Calculated properties

According to PBEsol, the (010) surface of CsHO (Pnma) (8.6 Å film) has a calculated lowest direct band-gap energy E_dir of 2.542 eV.
At the LDA level, a slab model of the (11-20) surface of Rb2YScS4 (~8 Å thick, outermost Rb replaced by Cs) shows a calculated lowest direct band-gap energy E_dir of 2.079 eV.
At the HSE06 level, the (010) MgCd4Se2Te3 surface (Cm, #8) (t_film = 6.7 Å) shows a calculated lowest direct band-gap energy E_dir of 2.439 eV.
According to HSE06, MgCd4Te5 (R3m, #160) has a calculated lowest direct band-gap energy E_dir of 1.718 eV.
According to PBEsol, the (001) surface of tolovkite (IrSbS) (P213) (15.1 Å film) has a calculated lowest direct band-gap energy E_dir of 0.553 eV.
At the HISS level, the (100) LaSeCl surface (Pnma, #62) (t_film = 15.0 Å) shows a calculated lowest direct band-gap energy E_dir of 2.468 eV.
At the vdW-DF2 level, Ag2GeS2Te (Imm2, #44) (remark: doubtful: the gap is so narrow that the bands may be crossed or inverted) shows a calculated lowest direct band-gap energy E_dir of 0.028 eV.
At the HSE06 level, the (100) LiAgSO4 surface (I-4, #82) (t_film = 7.6 Å) shows a calculated lowest direct band-gap energy E_dir of 4.703 eV.
According to HSE06, the (11-20) surface of CdZn4SeTe4 (R3m) (6.4 Å film) has a calculated lowest direct band-gap energy E_dir of 2.536 eV.
According to HSE06, the (010) Mg2TaN3 surface (C2/m, #12) (t_film = 4.6 Å) has a calculated lowest direct band-gap energy E_dir of 0.428 eV.
At the HSE06 level, the (100) Cd2Zn3SSe4 surface (C2, #5) (t_film = 18.2 Å) shows a calculated lowest direct band-gap energy E_dir of 1.691 eV.
According to HISS+SOC, the (010) Sn2Ge3Se4Te surface (Cm, #8) (t_film = 8.2 Å) has a calculated lowest direct band-gap energy E_dir of 1.394 eV.
At the TPSS level, the (100) In2AlPAs2 surface (I-4m2, #119) (t_film = 8.3 Å) shows a calculated lowest direct band-gap energy E_dir of 1.399 eV.
According to HSE12, KCl2 (C2/m) has a calculated lowest direct band-gap energy E_dir of 4.774 eV.
According to PBEsol, Y6NiBr10 (P-1) has a calculated lowest direct band-gap energy E_dir of 0.411 eV.
According to PBEsol, the (100) surface of Sc2S2Se (Immm) (14.9 Å film) has a calculated lowest direct band-gap energy E_dir of 1.107 eV.
According to r²SCAN+SOC, an atomically thin sheet of In2TeS (R3m, #160) (thickness 1 layer) has a calculated lowest direct band-gap energy E_dir of 1.012 eV.
According to r2SCAN, Pb4CdS5 (I4, #79) has a calculated lowest direct band-gap energy E_dir of 1.328 eV.
At the BEEF-vdW level, the (110) GeTe2 surface (I-42d, #122) (t_film = 12.4 Å) shows a calculated lowest direct band-gap energy E_dir of 0.415 eV.
At the HSE12 level, the (010) In2PAs surface (Cm, #8) (t_film = 6.3 Å) shows a calculated lowest direct band-gap energy E_dir of 1.659 eV.
According to GW (G0W0 from PBEsol), the (11-20) surface of MgBe2P2 (P-3m1) (12.7 Å film) has a calculated lowest direct band-gap energy E_dir of 1.930 eV.
According to HSE06, the (100) YSc2N3 surface (P4/nmm, #129) (t_film = 9.8 Å) has a calculated lowest direct band-gap energy E_dir of 1.430 eV.
At the HSE06 level, Cs5HBr4 (I4/mmm, #139) shows a calculated lowest direct band-gap energy E_dir of 3.928 eV.
At the HSE06 level, the (11-20) In2Al3P5 surface (R3m, #160) (t_film = 6.0 Å) shows a calculated lowest direct band-gap energy E_dir of 1.247 eV.
According to PBEsol, the (100) Mg2C3 surface (C2/m, #12) (t_film = 14.0 Å) has a calculated lowest direct band-gap energy E_dir of 1.191 eV.
At the HSE06 level, SnInS2Br (P21/m, #11) shows a calculated lowest direct band-gap energy E_dir of 2.053 eV.
According to HSE06, Tl2Cu2SnSe4 (Fmm2, #42) has a calculated lowest direct band-gap energy E_dir of 0.942 eV.
According to HSE06@PBE, a sheet of B2NAs (C2) (1 layer) has a calculated lowest direct band-gap energy E_dir of 2.151 eV.
According to HSE06@PBE, PbCdSe2 (P63mc, #186) has a calculated lowest direct band-gap energy E_dir of 1.858 eV.
According to HSE06, NaRhS2 (P-3m1) has a calculated lowest direct band-gap energy E_dir of 2.319 eV.
At the PBEsol+D3(BJ) level, Ga6PAs5 (Cm, #8) shows a calculated lowest direct band-gap energy E_dir of 0.677 eV.
At the r2SCAN level, an atomically thin sheet of GeP (R3m, #160) (2 monolayers) shows a calculated lowest direct band-gap energy E_dir of 2.122 eV. In the lab, bulk GeP (C2/m) shows a band gap of 0.9 eV.